formula	space group	system	method	remark	result	measured
Nb6IrAu	Pm-3	1 + 1 superlattice	DFT-PBE	-	average DOS within approximately ±0.4 eV of the Fermi level 0.910 states/eV per atom	-
WSe₂	-	isolated sheet, 2L, parallel orientation, Se eclipsing Se	rev-vdW-DF2	-	interlayer binding energy of the bilayer 0.222 J m⁻²	-
HfO2	Pca21	-	DFT-PBEsol	-	average volume per atom 11 Å³ per atom	HfO2 (P21/c): volume 11.53 Å³/atom (diffraction)
Li2CuGe	F-43m	-	DFT-PBE	-	average DOS within approximately ±0.4 eV of the Fermi level 0.264 states/eV per atom	-
K4Cl2IBr	P2/c	2 + 2 superlattice	PBE0@PBE	-	theoretical band-gap energy 6.1 eV	-
YLaGd₂O₆	P3m1	superlattice, 1/1 stacking	DFT-PBEsol	-	maximum spin magnetic moment on a single atom 6.778 μ_B	-
Bi₂Te₂S	-	isolated sheet	PBE+D3(BJ)	-	ionization potential (IP) 5.4 eV	-
In₂Te₃	-	isolated sheet, bilayer, 0° twist, Te over deeper-lying Te	DFT (LDA)	-	workfunction 5.4 eV	-
VNbSc₂Si₄	Pm	superlattice, 1/1 stacking	PET-OMAD-S (machine-learned potential)	-	heat of formation -0.7 eV/atom	-
ZrHfSeTe₃	P3m1	superlattice, 2/2 stacking	PBE+D3(BJ)	-	heat of formation -1.0 eV/atom	-
GaIn₃Se₂S₂	P3m1	-	PET-OMat-S+D3(BJ) (machine-learned potential)	-	heat of formation -0.6 eV/atom	-
Hg₂Cd₂SeSTe₂	Pmm2	superlattice, 1/1 stacking	DFT-PBEsol	-	volumetric mass density 6.753 g/cm^3; mean NN distance 2.649 Å; a-axis length 4.427 Å; length of lattice vector b 8.868 Å; unit-cell parameter c 6.215 Å; average distance between S and its 4 nearest neighbours 2.580 Å	-
FeCo	P6̄m2	-	DFT-r2SCAN	doubtful	maximum spin magnetic moment on a single atom 2.804 μ_B	FeCo (ordered CsCl type, Pm-3m): ordered moment 3.05 μB (for Fe, approximate)
In₄AsPSb₂	Pm	superlattice, 1/1 stacking	DFT-r2SCAN	-	volumetric mass density 5.400 g/cm^3; mean NN distance 2.655 Å; a-axis length 7.690 Å; length of lattice vector b 4.444 Å; unit-cell parameter c 7.712 Å; ∠(a, c) of the conventional cell 109.4 degrees	-
BiOCl	P4/nmm	-	WC	-	theoretical band-gap energy 2.6 eV	band gap 3.46 eV (experimental value quoted from Springer Materials)
Mo₂NbTaS₈	Pm	superlattice, 2/2 stacking	r²SCAN+D3(BJ)	-	volumetric mass density 5.386 g/cm^3; mean NN distance 2.420 Å; a-axis length 5.657 Å; length of lattice vector b 3.261 Å; unit-cell parameter c 24.22 Å; ∠(a, c) of the conventional cell 94.49 degrees	-
ZrHfS₂Te₂	Pm	-	PBE+D3(BJ)	-	average volume per atom 25 Å³ per atom	-
PbAl₂GeI₂	-	isolated sheet, 2L, parallel orientation, I eclipsing I	PBE+D3(BJ)	doubtful	workfunction 3.8 eV	-
MgLi	P3̄m1	superlattice, 4/4 stacking	LAK	-	average volume per atom 22 Å³ per atom	-
SiSSe	-	isolated sheet, 2L, θ = 180°, Se atop Se	r²SCAN+D3(BJ)	-	theoretical lowest direct bandgap 1.531 eV	-
LaYH2O4	P-1	2 + 2 superlattice	MACE-MPA-0 (machine-learned potential)	-	bulk modulus B 97 GPa	-
Li2TaNbO6	R3	-	DFT-PBEsol	-	heat of formation -2.7 eV/atom	-
MoWN₂	P6₃/mmc	-	MACE-MPA-0 (machine-learned potential)	-	elastic modulus C44 198.7 GPa; VRH Poisson's ratio 0.292; longitudinal wave speed cL in a polycrystal 7.534 km s⁻¹; polycrystalline transverse sound velocity 4.086 km s⁻¹; elastic Debye temperature θD 631.5 K	-
Cd₂ZnMgO₄	P4/mmm	superlattice, 1/1 stacking	DFT-PBEsol	-	volumetric mass density 6.773 g/cm^3; mean NN distance 2.262 Å; a-axis length 4.529 Å; unit-cell parameter c 4.525 Å; average distance between Zn and its 6 nearest neighbours 2.264 Å; average distance between Mg and its 6 nearest neighbours 2.264 Å	-
CuAu-I-type Ga₂SbAs	-	superlattice, 1/1 stacking	revPBE	doubtful	GH 30.15 GPa; Hill-averaged Young's modulus 75.09 GPa; VRH Poisson's ratio 0.245; Vickers hardness HV from an empirical formula 4.552 GPa; longitudinal wave speed cL in a polycrystal 4.198 km s⁻¹; polycrystalline transverse sound velocity 2.438 km s⁻¹	-
PbSb₂Te₄	-	isolated sheet, bilayer, 0° twist, Te over deeper-lying Te	rev-vdW-DF2	-	ionization potential (IP) 5.0 eV	-
Au2Bi2PNCl2	R3m	2 + 2 superlattice	vdW-DF-cx	doubtful: it includes the strain energy of another functional's geometry	heat of formation 0.2 eV/atom	-
rock-salt SrS	-	-	AM05	-	average volume per atom 27 Å³ per atom	volume 27.27 Å³/atom (diffraction)
V₂WTiO₈	P2	superlattice, 1/1 stacking	DFT-r2SCAN	-	average volume per atom 11 Å³ per atom	-
rock-salt TiN	-	-	DFT-r2SCAN	-	heat of formation -2.0 eV/atom	formation enthalpy -338 kJ/mol (cubic, 298 K)
CoBr2	-	sheet, two layers, turned 180°, Br over a deeper Br	LDA+U	-	theoretical band-gap energy 1.8 eV	-
GaAlSc₂N₄	P3m1	superlattice, 1/1 stacking	DFT-PBEsol	-	bulk modulus B 161 GPa	-